Simulation summary

1. RuNbO$_{4}$ [Cmmm]: PBE+U net magnetic moment μ 0.16 μB/atom
2. NbTaO$_{5}$ [P2$_{1}$/m]: r²SCAN atomic volume 13.9 Å³ per atom
3. nickel, at 3 GPa: r²SCAN average DOS within approximately ±0.2 eV of the Fermi level 1.256 states/eV per atom, Fermi velocity averaged over the Fermi surface 3.484 10⁵ m/s, spin polarization P close to the Fermi level -77.44 %, largest on-site spin moment 0.741 μ_B [observed: Ni (fcc, Fm-3m) at ambient pressure: ordered moment = 0.6 μB (for Ni, 0 K, neutron diffraction)]
4. Ni$_{4}$Co$_{3}$Si$_{4}$ [P3m1]: PBEsol average DOS within approximately ±0.4 eV of the Fermi level 0.747 states/eV per atom
5. In$_{2}$Pt [Fm$\bar{3}$m]: r²SCAN atomic volume 21.9 Å³ per atom [observed: volume = 21.37 Å³/atom (diffraction)]
6. In$_{2}$GaY$_{2}$As [Amm2], at 0.5 GPa: CHGNet 0.3.0 (machine-learned potential) atomic volume 23.8 Å³ per atom
7. Mg [Im-3m]: WC average DOS within approximately ±0.2 eV of the Fermi level 0.425 states/eV per atom, Fermi velocity averaged over the Fermi surface 11.29 10⁵ m/s
8. Hg2Mg2S3Se [P3m1]: PBEsol isotropic shear modulus μ (Hill approximation) 15.55 GPa, E$_{Hill}$ 42.66 GPa, elastic stiffness coefficient c$_{11}$ 79.52 GPa, elastic stiffness coefficient c$_{12}$ 48.85 GPa, elastic stiffness coefficient c$_{13}$ 41.05 GPa, elastic stiffness coefficient c$_{33}$ 78.92 GPa